Calculated properties

- Ta2ZrSi3C6 (#156): optB86b-vdW volume per atom 12.6 Å^3/atom
- TiAl7 (#225): PET-OMat-S (machine-learned potential) lowest Γ-point phonon frequency excluding acoustic modes (imaginary reported as negative) 137.7 cm⁻¹
- K2BeGeTe4 (I-4), +2% biaxial strain in the (001) plane: GGA-PBEsol (remark: without LO-TO splitting) highest phonon wavenumber at q = 0 (without LO–TO splitting) 446 cm⁻¹
- GeSi2 (#164), -1.5% equibiaxial strain in (0001): GW (G₀W₀@LDA) calculated direct band gap 1.838 eV
- PdPt3 (#139), lattice parameters set to PdCu3 values: PBEsol+DMFT long-time d-shell moment in the paramagnet (maximum over sites) 0.051 Bohr magnetons, maximum instantaneous local moment of a d shell 0.762 Bohr magnetons, m*/m_band 1.015
- α-Bi2Te3, +3% [11-20] uniaxial strain: r²SCAN+D3(BJ) unit-cell parameter c 30.96 angstrom, density 7.542 g/cm³, mean NN distance 3.096 angstrom, shortest Bi–neighbor distance in the first coordination shell 3.056 angstrom, maximum first-shell Bi–neighbour separation r_max 3.269 angstrom, mean transverse strain ε_trans -1.035 %; vs measured: unstrained Bi2Te3 (rhombohedral tetradymite, R-3m): a = 4.387, c = 30.498 Å (hexagonal setting, powder X-ray diffraction); unstrained Bi2Te3 (tellurobismuthite, R-3m): density 7.74 g/cm³
- Nb3W2 (I4/mmm): HSE (remark: without LO-TO splitting) highest phonon wavenumber at q = 0 (without LO–TO splitting) 253 cm⁻¹
- ScNi3B2 (P6/mmm): r²SCAN-L volume per atom 10.4 Å^3/atom